With vdW-DF3-opt1, we obtain for rock-salt magnesium telluride (+3% isotropic strain within the (111) plane) (remark: doubtful: the gap is so narrow that the bands may be crossed or inverted) a calculated E_g (direct) of 1.693 eV. Experiment gives unstrained MgTe (F-43m) a band gap of 3.6 eV. With HSE06+D3(BJ), we obtain for ordered In0.5Ga0.5S [R3m, No. 160] (using the InGaSe2 cell parameters) a calculated E_g (direct) of 1.455 eV. With DFT (LDA), we obtain for magnesium sulfate [Cmcm, No. 63] a calculated E_g (direct) of 5.968 eV. With GLLB-SC, we obtain for Cu2HgSiSeS2Te [Cm, No. 8] (-1.5% uniaxial deformation along [100]) a calculated E_g (direct) of 1.128 eV. With DFT-HSE06, we obtain for Li2AgBiCl6 [R3, No. 146] a calculated E_g (direct) of 4.590 eV. With DFT-HSE06, we obtain for Li6S2Se [I4/mmm, No. 139] (+0.75% isotropic strain within the (001) plane) a calculated E_g (direct) of 4.402 eV. With DFT-r2SCAN, we obtain for ZrPbO4 [I-4m2, No. 119] (using the ZrSnO4 cell parameters) a calculated E_g (direct) of 2.995 eV. Calculations on ordered BeSe0.25Te0.75 [P-4m2, No. 115] (2 GPa) with DFT-r2SCAN yield a calculated E_g (direct) of 2.229 eV. With GLLB-SC, we obtain for MgTiRhGa [F-43m] a calculated E_g (direct) of 1.751 eV. Calculations on boron monoselenide [R-3m, No. 166] (1.5 GPa) with DD-RSH-CAM yield a calculated E_g (direct) of 4.135 eV. Calculations on lead hafnate [R3m, No. 160] (-0.75% isotropic strain within the (0001) plane) with EV93 yield a calculated E_g (direct) of 3.511 eV. Experimentally, unstrained PbHfO3 (perovskite, Pbam) has a band gap of 3.4 eV (optical measurement). Calculations on Ca4NSbTe [Cmcm] with DFT-HSE06 yield a calculated E_g (direct) of 1.777 eV. Calculations on Mg6ZnO7 [Immm, No. 71] with DFT-r2SCAN yield a calculated E_g (direct) of 4.539 eV. Calculations on Cs5AuO2S [P4/mmm] with GW (G0W0@HSE06) yield a calculated E_g (direct) of 2.562 eV. Calculations on HgIn4Sb4S [R3m] with HSE12 yield a calculated E_g (direct) of 0.367 eV. Calculations on ZrSeTe [C2/m] (-0.8% uniaxial strain along [100]) with DFT-HSE06 (remark: doubtful) yield a calculated E_g (direct) of 0.456 eV. With DFT-HSE06, we obtain for ordered Cs0.5Rb0.5YO2 [P-6m2, No. 187] a calculated E_g (direct) of 4.741 eV. Calculations on In2Ga4PAs5 [Pmm2, No. 25] (-3.6% uniaxial deformation along [001]) with GW (G0W0@r2SCAN) yield a calculated E_g (direct) of 1.089 eV. With GW (G0W0@HSE06), we obtain for silver aluminate [I-42d, No. 122] a calculated E_g (direct) of 3.427 eV. With AM05, we obtain for CuAgZnSiSTe3 [P1] (-0.8% biaxial strain in the (001) plane) a calculated E_g (direct) of 0.403 eV. Calculations on stannite-type Cu2HgSiTe4 with DFT-HSE06 yield a calculated E_g (direct) of 0.831 eV. Calculations on γ-TeO2 [P212121] (-2.4% uniaxial strain along [100]) with revPBE0 yield a calculated E_g (direct) of 5.231 eV. In experiments on unstrained TeO2 (alpha-TeO2 (paratellurite), P41212), the smallest direct gap is 3.79 eV (powder, diffuse reflectance spectroscopy). With HSE06+D3, we obtain for hafnium trisulfide [P2_1/m, No. 11] (+4.5% strain along [010], no Poisson relaxation) a calculated E_g (direct) of 2.171 eV, a total energy per atom referenced to zero strain of 19.02 meV/atom and a tension-positive uniaxial stress of 6.491 GPa. In the lab, HfS3 (monoclinic ZrSe3-type, P21/m) shows a smallest direct gap of 2.3 eV (nanostructure, UV-vis-NIR absorption). With DFT-PBEsol, we obtain for SrZrPbO5 [P-1, No. 2] a calculated E_g (direct) of 1.239 eV. With GW (G0W0@HSE06), we obtain for B-vanadium pentoxide (sheared by +1.5% between the [001] and [010] axes) a calculated E_g (direct) of 3.022 eV. In experiments on unstrained V2O5 (Pmmn), the smallest direct gap is 2.3 eV (powder, diffuse reflectance). With SCAN0, we obtain for barium fluoride [P-62m, No. 189] a calculated E_g (direct) of 9.567 eV. In the lab, BaF2 (Fm-3m) shows a smallest direct gap of 11.0 eV (far-UV reflectance). With B3PW91, we obtain for Sc2GeSb2Te7 [P-3m1, No. 164] (+1% isotropic strain within the (0001) plane) a calculated E_g (direct) of 1.391 eV. Calculations on LiScNiSn [F-43m, No. 216] with WC yield a calculated E_g (direct) of 0.942 eV. Calculations on 2H-molybdenum ditelluride (+1% uniaxial deformation along [0001]) with DFT-HSE06 yield a calculated E_g (direct) of 1.422 eV. When MoTe2 (P63/mmc) is measured, the smallest direct gap is 1.06 eV (roughly, as the A exciton's energy, at an unstated temperature, by spectroscopic ellipsometry, on exfoliated multilayer flakes). With B3LYP+SOC, we obtain for Ba3Al2MoO9 [P-3m1, No. 164] (6 GPa) a calculated E_g (direct) of 3.471 eV. Calculations on Pb3CdSn2S6 [C2/m, No. 12] with DFT-PBEsol yield a calculated E_g (direct) of 0.263 eV. Calculations on ordered Sc0.25In0.25Al0.5N [P-4m2, No. 115] with DFT-HSE06 yield a calculated E_g (direct) of 3.254 eV and a harmonic mean of the directional hole effective masses of 0.979 mₑ.